When Al6P5N in P31m (+2.4% biaxial strain in the (0001) plane, other dimensions held) is calculated with GFN1-xTB (tight binding), the E_strain is 11.98 meV per atom and the mean in-plane normal stress in the tension-positive convention is 3.789 GPa. In experiments on CsCl (Pm-3m), the static permittivity is 7.2 (infrared reflectivity oscillator fit). We ran PBE on alpha-cesium chloride in Pm-3m, #221 and found that its static dielectric constant is 10.0. When PtCo3Fe2 in Cmmm, #65 (uniaxially strained by -3% along [001]) is calculated with MACE-MPA-0 (machine-learned potential), the E_strain is 3.491 meV per atom and the uniaxial tensile stress (negative in compression) is -3.208 GPa. When cadmium silicon arsenide in P3m1, #156 (at 3 GPa) is calculated with PET-MAD-S 1.6 (machine-learned potential), the average volume per atom is 23.8 Å3/atom. When CsCNS in Pnma (+1.2% shear strain between [010] and [001]) is calculated with PBEsol+D3(BJ), the shear stress τ is 0.028 GPa. When Mg2Sr in Cmcm, #63 is calculated with PET-OMAD-S (machine-learned potential), the energy per atom referenced to the P63/mmc structure is 75.70 meV per atom. We ran MACE-MPA-0+D3(BJ) (machine-learned potential) on Ga4Te2SeS in P3m1 (remark: without LO-TO splitting) and found that its highest Γ-point phonon frequency is 280 cm⁻¹. In the lab, unstrained Ta2SrLi2O7 (I4/mmm) shows a volume of 11.83 Å³/atom (diffraction). We ran SevenNet-l3i5 (machine-learned potential) on Ta2SrLi2O7 in I4/mmm, #139 (-1.2% equibiaxial strain in (001)) and found that its average volume per atom is 12.2 Å3/atom.